Calculated properties

The (010) facet of Al3Pt2La2Mg (Cm, no. 8) (8.7 Å film) was studied in HSE, where its calculated band gap equals 0.00 eV. Within GGA-PBEsol, the (10-10) facet of Cd3SSe2 (P63mc, no. 186) (7.3 Å film) is found to have a calculated band gap of 1.34 eV. The (100) facet of CrNb2TaN2 (P4/nmm, no. 129) (4.6 Å film) was studied in PBEsol+DMFT, where its calculated band gap equals 0.00 eV. In3AgAu2Ca3 (P-62m, no. 189) was studied in HSE, where its calculated band gap equals 0.00 eV. Be3HgS4 (P-43m) was studied in SCAN0, where its calculated band gap equals 4.36 eV. Within HSE, the (10-10) facet of Al6ZnAg3 (P-3m1, no. 164) (7.6 Å film) is found to have a calculated band gap of 0.00 eV. InAlMg6Sr (P4mm, no. 99) was studied in HSE, where its calculated band gap equals 0.00 eV. Mo3WNb (I4mm, no. 107) was studied in GGA-PBEsol, where its calculated band gap equals 0.00 eV. Ni2NbMn5Ta4 (C2/m, no. 12) was studied in BEEF-vdW, where its calculated band gap equals 0.00 eV. The (010) facet of Mo5Ti3 (C2/m, no. 12) (9.0 Å film) was studied in HSE, where its calculated band gap equals 0.00 eV. The (110) facet of PdCo2Sc3 (P4/mmm, no. 123) (4.4 Å film) was studied in r²SCAN, where its calculated band gap equals 0.00 eV. Within r²SCAN, ScY3O6 (R-3, no. 148) is found to have a calculated band gap of 5.17 eV. The (110) facet of GeSiC (I41md, no. 109) (7.1 Å film) was studied in HSE, where its calculated band gap equals 0.90 eV. The (11-20) facet of CoIrLaO6 (P312, no. 149) (5.0 Å film) was studied in r²SCAN, where its calculated band gap equals 0.98 eV. Within HSE, a (111) film of Pd2Ni6N (about 8 Å thick (on the ordered crystal's own axes), with V for the outermost Ni) is found to have a calculated band gap of 0.00 eV. Within HSE, PbSn3MgSe5 (Cm, no. 8) is found to have a calculated band gap of 0.43 eV. The (10-10) facet of Sn6Au3Ni2Pd (P-3m1, no. 164) (3.6 Å film) was studied in HSEsol, where its calculated band gap equals 0.00 eV. The (110) surface of Nb2Au3 (I4/mmm) (6.1 Å film) was studied in HSEsol, where its calculated band gap equals 0.00 eV. Within BEEF-vdW, the (110) facet of InIrY2 (P4/mmm, no. 123) (9.7 Å film) is found to have a calculated band gap of 0.00 eV. Within HISS, the (11-20) surface of Pd2CuIn (P3m1) (5.8 Å film) is found to have a calculated band gap of 0.00 eV. The (010) facet of NbBiBa2O6 (C2/m, no. 12) (12.0 Å film) was studied in r²SCAN, where its calculated band gap equals 2.95 eV. Experimentally, NbBiBa2O6 (double perovskite, R-3) has a band gap of 2.8 eV (film, 300 K, UV-vis-NIR absorption). Within GGA-PBEsol, FeCoPt4Ni2 (I4/mmm) is found to have a calculated band gap of 0.00 eV. The (010) facet of CuBaSbSe3 (P21/m, no. 11) (6.2 Å film) was studied in GGA-PBEsol, where its calculated band gap equals 0.77 eV. Sn2CaS5 (P-1, no. 2) was studied in HISS, where its calculated band gap equals 2.12 eV. Within HSE, Al4Ga2InSc3N10 (C2, no. 5) is found to have a calculated band gap of 3.77 eV. Within HISS+SOC, the (101) facet of Mo3VTa2 (P4/mmm, no. 123) (9.0 Å film) is found to have a calculated band gap of 0.00 eV. Within HSE, the (101) facet of scheelite-type LuLF (9.2 Å film) is found to have a calculated band gap of 8.33 eV. In experiments on bulk LiLuF4 (scheelite, I41/a), the band gap is 11.0 eV. Within GGA-PBEsol, In2Hf6N (Fm-3m, no. 225) is found to have a calculated band gap of 0.00 eV. The (0001) facet of Nb2Ta6Ti (P-3m1, no. 164) (17.0 Å film) was studied in rev-vdW-DF2, where its calculated band gap equals 0.00 eV. The (110) surface of FeCoPdNi (P4mm) (3.6 Å film) was studied in vdW-DF-C09, where its calculated band gap equals 0.00 eV. The (100) facet of NbYSi (P4/nmm, no. 129) (5.9 Å film) was studied in HSE, where its calculated band gap equals 0.00 eV. Within HSE, the (100) facet of Hg2MgSSe2 (Cmc21, no. 36) (12.7 Å film) is found to have a calculated band gap of 2.01 eV.